With PBE, we obtain for NbMo in Pm-3m (remark: without LO-TO splitting) a highest Γ-point phonon frequency of 247 cm^-1.
Calculations on BaCu2Se2 in I4/mmm with GW (G₀W₀@PBE) yield a theoretical VBM–CBM gap of 0.9 eV. Experiment gives BaCu2Se2 (Pnma) an optical gap of 1.8 eV (roughly, at room temperature, by optical transmission and diffuse reflectance, on a polycrystal).
With PBEsol, we obtain for a sheet of CdBi2Se4 a mean 2D Young's modulus of 82.47 N/m.
With PBE+D3(BJ), we obtain for WMoS2Se2 in Cm (+2.4% shear strain between [010] and [001]) a ⟨d_NN⟩ of 2.439 Å, a minimum first-shell coordination distance d_min of S of 2.398 Å and a longest S–neighbour distance in the first coordination sphere of 2.417 Å.
Calculations on BaSrTi2O6 in P4/mmm (+3.6% biaxial strain in the (110) plane) with PET-OMat-S (machine-learned potential) yield a V/N of 13 Å³ per atom.
Calculations on rock-salt LiCl in Fm-3m (-1% biaxial strain in the (110) plane) with PBEsol yield an energy difference ΔE with respect to the unstrained lattice of 0.948 meV atom⁻¹ and a half-trace of the in-plane stress tensor (compression negative) of -0.794 GPa.
With PBEsol, we obtain for InGaAl2P4 in R3m (-1% biaxial strain in the (0001) plane) a lattice constant a of 3.893 Å, a c lattice constant of 38.82 Å, a density ρ of 3.543 g/cm3, a ⟨d_NN⟩ of 2.375 Å, a minimum first-shell coordination distance d_min of Al of 2.350 Å and a longest Al–neighbour distance in the first coordination sphere of 2.375 Å.
With PBE0, we obtain for In2GaAs3 in Imm2 (+2% biaxial strain in the (001) plane) (remark: doubtful: the step to a band edge, which was taken from another method's bands, may not hold here) a theoretical VBM–CBM gap of 0.6 eV.
Calculations on TaNbRu2 in P4mm with PET-OMat-S (machine-learned potential) yield a V/N of 16 Å³ per atom.
With AM05, we obtain for CuPt-ordered Ga2PAs (+2% biaxial strain in the (0001) plane) a V/N of 22 Å³ per atom.
Calculations on RbInClBr in P4mm with PBEsol yield an electron band mass of 0.32 m0.
Calculations on Hf4ZrCN4 in R3m (+1% biaxial strain in the (0001) plane) with PBE yield a D(E) averaged from about 0.2 eV below to about 0.2 eV above E_F of 0.312 states/eV per atom, an energy difference ΔE with respect to the unstrained lattice of 3.383 meV atom⁻¹ and a half-trace of the in-plane stress tensor (compression negative) of 4.683 GPa.